{"formula": "zinc-blende TeZn", "case": "uniaxially strained by +3% along [111]", "xc": "bond-order (force field)", "volume [Å³ per atom]": 28, "measured": "unstrained TeZn (F-43m): volume 28.22 Å³/atom (diffraction)"}
{"formula": "ClCsO3", "sg": "R3m, #160", "case": "keeping the RbO3Cl lattice", "xc": "WC", "mean electron mass [electron masses]": 1.23}
{"formula": "AlGaN3Sc", "sg": "P3m1, #156", "case": "keeping the ScInAlN3 lattice", "xc": "GW (G0W0@PBEsol)", "computed smallest direct gap [eV]": 3.200}
{"formula": "CN2TiW2", "sg": "P-6m2, #187", "xc": "PBEsol", "density of states within about 0.2 eV of the Fermi level [states/eV per atom]": 0.247, "shear modulus (Hill average) [GPa]": 269.1, "Young's modulus (Hill average) [GPa]": 648.1, "elastic constant C11 [GPa]": 712.3, "elastic constant C12 [GPa]": 204.3, "elastic constant C13 [GPa]": 147.4}